- Sn3PbO4, free-standing 2D crystal: PET-MAD-S 1.6 (machine-learned potential) (remark: without LO-TO splitting) top optical phonon 544 cm-1
- trigonal Se [P3121], +2% biaxial strain in the (0001) plane: r2SCAN+D3(BJ) (remark: without LO-TO splitting) top optical phonon 240 cm-1; vs measured: unstrained Se (P3221): highest zone-centre phonon = 237 cm⁻¹ (Raman-active A1 mode)
- In2AlP2As [#156]: BLYP (remark: without LO-TO splitting) top optical phonon 394 cm-1
- Ga2TeSe [#187]: LDA (remark: without LO-TO splitting) top optical phonon 304 cm-1
- 2H-aluminum phosphide: GFN1-xTB (tight binding) (remark: without LO-TO splitting) top optical phonon 372 cm-1
- In2PAs [#156]: PBE+D3 (remark: without LO-TO splitting) top optical phonon 300 cm-1
- Al2PAs [#160]: PBE (remark: without LO-TO splitting) top optical phonon 408 cm-1
- InAl2N3 [#156], uniaxial strain ε = +2% along [11-20]: PBE (remark: without LO-TO splitting) top optical phonon 757 cm-1
- CsCl-type cesium auride, +2.4% uniaxial deformation along [001], cell otherwise fixed: SevenNet-l3i5+D3(BJ) (machine-learned potential) (remark: without LO-TO splitting) top optical phonon 57 cm-1
- TaSnS4 [#65]: MACE-MPA-0 (machine-learned potential) (remark: without LO-TO splitting) top optical phonon 351 cm-1
- KYTi2O6 [#123]: MACE-MPA-0 (machine-learned potential) (remark: without LO-TO splitting) top optical phonon 793 cm-1
- Rb2Mg2SbBi [#99], keeping the K2Mg2SbBi lattice: PBE (remark: without LO-TO splitting) top optical phonon 254 cm-1
- Ta2CS [#166], (10-10) plane strained biaxially by -3.6%, remaining dimensions unchanged: PET-OMAD-S (machine-learned potential) (remark: without LO-TO splitting) top optical phonon 757 cm-1
- GaAlNP [#156], uniaxial strain ε = -1% along [11-20]: MACE-MPA-0+D3(BJ) (machine-learned potential) (remark: without LO-TO splitting) top optical phonon 603 cm-1
- CaPbHf2O6 [#25]: MACE-MPA-0 (machine-learned potential) (remark: without LO-TO splitting) top optical phonon 755 cm-1
- Mg2Cd2Se3Te [#8]: PBE (remark: without LO-TO splitting) top optical phonon 277 cm-1
- W2MoCrN4 [P-3m1]: LDA (remark: doubtful; without LO-TO splitting) top optical phonon 658 cm-1
- Ca3Cd [#225]: PBE (remark: without LO-TO splitting) top optical phonon 177 cm-1
- Mg4TiSnO8 [F-43m]: PBEsol (remark: without LO-TO splitting) top optical phonon 736 cm-1
- Zn6SSe2Te3 [#156]: Stillinger-Weber (force field) (remark: without LO-TO splitting) top optical phonon 411 cm-1
- Zr3Ge3N8 [#146]: PET-OMat-S (machine-learned potential) (remark: without LO-TO splitting) top optical phonon 793 cm-1
- hexagonal chromium disilicide, +3% uniaxial deformation along [0001], cell otherwise fixed: SevenNet-0 (machine-learned potential) (remark: without LO-TO splitting) top optical phonon 321 cm-1; vs measured: CrSi2 (P6222): highest zone-centre phonon = 456 cm⁻¹ (the highest Raman-active mode, at 295 K, by Raman spectroscopy, on a single crystal)
- MgCdF4 [Cmmm], +3% biaxial strain in the (010) plane: LDA (remark: without LO-TO splitting) top optical phonon 490 cm-1
- SiGe3 [#115], (001) biaxial strain, ε = +1.2%: PBE (remark: without LO-TO splitting) top optical phonon 375 cm-1
- In4P3Sb [#160]: PBEsol (remark: without LO-TO splitting) top optical phonon 314 cm-1
- Mg2CdHg3O6 [#146]: MACE-MPA-0 (machine-learned potential) (remark: without LO-TO splitting) top optical phonon 510 cm-1
- Y2ScAlO6 [#123]: PBEsol (remark: without LO-TO splitting) top optical phonon 855 cm-1
- hexagonal-diamond germanium, (10-10) biaxial strain, ε = -2.4%: optB86b-vdW (remark: doubtful: the k-mesh, or the interpolation on it, may be too coarse; without LO-TO splitting) top optical phonon 287 cm-1; vs measured: unstrained Ge (4-layer polytype, P63/mmc): highest zone-centre phonon = 299 cm⁻¹ (powder, Raman)
- TiMoRe2 [Fm-3m]: PET-OMat-S (machine-learned potential) (remark: without LO-TO splitting) top optical phonon 276 cm-1
- PdCoB2 [#31]: PET-OMat-S (machine-learned potential) (remark: without LO-TO splitting) top optical phonon 684 cm-1
- OsMnO4 [Cmmm]: PET-OMat-S (machine-learned potential) (remark: doubtful: it relaxed to a cell whose proportions differ from the given one's by over 8%; without LO-TO splitting) top optical phonon 720 cm-1
- beta-H2CdO2, uniaxial strain ε = -0.5% along [0001]: LDA (remark: without LO-TO splitting) top optical phonon 3543 cm-1; vs measured: unstrained H2CdO2 (P-3m1): highest zone-centre phonon = 3607 cm⁻¹ (powder, infrared absorption)